DFT results

## orthorhombic SbB7N8 in #35
rev-vdW-DF2 results
density of states N(E) averaged over approximately EF ± 0.4 eV: 0.181 states/eV per atom

## cubic Cd3P2 in #206
GGA-PBE results
atomic volume: 24.2 A^3/atom
experimental value: Cd3P2 (Pn-3m): volume 22.25 Å³/atom (diffraction)

## orthorhombic ordered Hf0.25Zr0.75O2 in #38
GGA-PBEsol results
remark: doubtful: it includes the strain energy of another functional's geometry
formation energy from the elements: -3.52 eV/atom

## Li2CoSn2 in I41/amd
GGA-PBE results
formation energy from the elements: -0.22 eV/atom